- gamma-CuBr [F-43m]: HSE06 hybrid DFT calculated E_gap 2.2 eV [lab value: band gap 3.08 eV]
- BeF2 [P41212]: HSE06 hybrid DFT calculated E_gap 10.9 eV
- CuCs2Sb [P3_121, No. 152]: HSEsol calculated E_gap 1.5 eV
- W4K3O13 [I4/mmm, No. 139]: r2SCAN+U calculated E_gap 0.0 eV
- cubic double perovskite BiLuBa2O6: DD-RSH-CAM with spin-orbit coupling calculated E_gap 4.6 eV
- AlNiAc2O6 [I4/mmm, No. 139]: r2SCAN+U calculated E_gap 0.2 eV
- BaThO3 [Imma]: DD-r2SCANH with spin-orbit coupling calculated E_gap 5.7 eV
- In2NiY [Cmcm, No. 63]: r2SCAN meta-GGA calculated E_gap 0.0 eV
- Hg3Te2Br2 [I2_13, No. 199]: HSE06+D3 calculated E_gap 2.5 eV [lab value: band gap 2.7 eV (cubic)]
- NaCl-type zirconium monosulfide: DFT (PBE) calculated E_gap 0.0 eV [lab value: band gap 0 eV (NaCl type, a metal, no gap)]
- HgCuSBr [Pmma, No. 51]: DFT (PBE) calculated E_gap 0.5 eV
- Bi2RbIF6 [P-3m1, No. 164]: r2SCAN+rVV10 calculated E_gap 3.2 eV
- PdSeS [Pca21]: HSE06 hybrid DFT calculated E_gap 0.8 eV [lab value: PdSeS (alloy, Pbca): band gap 0.65 eV]
- HgRb2O2 [I4/mmm, No. 139]: HSE06 hybrid DFT calculated E_gap 3.5 eV
- EuAgSb [P63/mmc]: r2SCAN meta-GGA calculated E_gap 0.0 eV
- Li3Y2As2P [R-3m]: HSE06 hybrid DFT calculated E_gap 0.0 eV